Calculated properties

## corundum-type V2O3 (R-3c), -1.2% biaxial strain in the (10-10) plane
hybrid DFT (HSE06) results
volume per atom: 10.0 Å^3/atom
experimental value: unstrained V2O3 (R-3c): volume 9.91 Å³/atom (diffraction)

## Pt2Pd (Fmmm)
EAM (force field) results
volume per atom: 14.9 Å^3/atom

## TaPt (Cmcm, No. 63), +1.5% biaxial strain in the (010) plane
DFT (r2SCAN) results
volume per atom: 16.9 Å^3/atom

## MgY2 (P4/mmm, No. 123)
DFT (r2SCAN) results
a-axis length: 3.726 angstrom
lattice parameter c: 12.86 angstrom
mass density: 3.759 g/cm3
mean NN distance: 3.344 angstrom
mean Y–neighbor distance (12 nearest neighbors): 3.547 angstrom